First-principles data

Within optB88-vdW, TiNbSe4 in P2/m (+2% biaxial strain in the (001) plane) is found to have a calculated band gap of 0.00 eV.
Within optB88-vdW, ZrNb3Al2C2 in P3m1 is found to have an electronic density of states near the Fermi level (within about 0.2 eV) of 0.409 states/eV per atom.
Cs2MnCl4Br2 in I4/mmm was studied in MN15-L (remark: doubtful), where its harmonic mean of the directional hole effective masses equals 1.815 m_0.
Within HSE06, SrAuIn2Ge in I4mm is found to have a lowest ω_opt(Γ) (< 0 if imaginary) of 57.12 cm-1.
CuGe2Sb2As in Cm was studied in LDA, where its electronic density of states near the Fermi level (within about 0.4 eV) equals 0.150 states/eV per atom.
BSi2As in I-42d was studied in LDA (remark: doubtful: it includes the strain energy of another functional's geometry), where its E_form equals -0.07 eV atom⁻¹.
Within PET-OMAD-S (machine-learned potential), YBiO2S in P3m1 is found to have a lowest ω_opt(Γ) (< 0 if imaginary) of 95.15 cm-1, a κl,avg (300 K) of 4.523 W/(m K), a lattice contribution to the thermal conductivity normal to the c axis at 300 K of 4.921 W/(m K), a c-axis component of the lattice thermal conductivity tensor at 300 K of 3.727 W/(m K) and a lattice thermal conductivity (κxx + κyy + κzz)/3 at 300 K with one isotope per element of 4.528 W/(m K).
Within GGA-PBEsol, LaAuS2 in R-3m is found to have an average volume per atom of 30.2 Å³/atom.
Within HSE06, TiNiSb in P63mc is found to have an electronic density of states near the Fermi level (within about 0.2 eV) of 0.246 states/eV per atom.
Within r²SCAN, LiAgCaPbBr6 in R3 is found to have an average volume per atom of 30.0 Å³/atom.
Au2InSnSb2 in R3m was studied in rev-vdW-DF2 (remark: doubtful: it includes the strain energy of another functional's geometry), where its E_form equals 0.01 eV atom⁻¹.
Within r²SCAN, ZnCN2 (zinc carbodiimide) in I-42d (remark: without LO-TO splitting) is found to have a highest optical phonon frequency at Γ of 2109 cm-1.
LuCu2 in Fd-3m was studied in GGA-PBEsol, where its electronic density of states near the Fermi level (within about 0.2 eV) equals 0.734 states/eV per atom, its GH equals 33.00 GPa, its Hill-averaged Young's modulus equals 89.92 GPa, its elastic stiffness coefficient c11 equals 160.9 GPa, its elastic stiffness coefficient c12 equals 82.96 GPa and its elastic stiffness coefficient c44 equals 29.52 GPa.
NaKPdC2 in P3m1 was studied in LDA, where its bulk modulus B0 equals 47 GPa.
NiSnSb in Pmn21 was studied in LDA, where its average volume per atom equals 19.9 Å³/atom.
Sc2TiN in Immm was studied in PET-OMAD-S (machine-learned potential), where its average volume per atom equals 16.4 Å³/atom.
Within LAK, SrHfO3 (strontium hafnium oxide) in R-3c is found to have an average volume per atom of 13.9 Å³/atom.
Within r2SCAN+D3(BJ), ordered Cs0.5Rb0.5Se in Pmc21 is found to have a harmonic mean of the directional hole effective masses of 0.902 m_0.
SrMgPtGe2 in I-4m2 (+0.75% biaxial strain in the (001) plane) was studied in GGA-PBEsol (remark: without LO-TO splitting), where its highest optical phonon frequency at Γ equals 284 cm-1.
Experiment gives Cu2CdGeSe4 (Pmn21) a highest zone-centre phonon of 277 cm⁻¹ (powder, 295 K, micro-Raman). kesterite copper cadmium germanium selenide was studied in r²SCAN (remark: without LO-TO splitting), where its highest optical phonon frequency at Γ equals 248 cm-1.
ZnMoN2 in P63/mmc was studied in GGA-PBEsol, where its total (electronic + ionic) dielectric constant equals 33.0.
Within SCAN+rVV10, ordered WRu3Al0.5Ga1.5 in I4mm (remark: doubtful: it includes the strain energy of another functional's geometry) is found to have an E_form of -0.37 eV atom⁻¹.
CdGaSbTe in R3m was studied in r²SCAN, where its E_form equals -0.36 eV atom⁻¹.
Within TM, YTaSbO in P4/nmm is found to have an E_form of -1.71 eV atom⁻¹.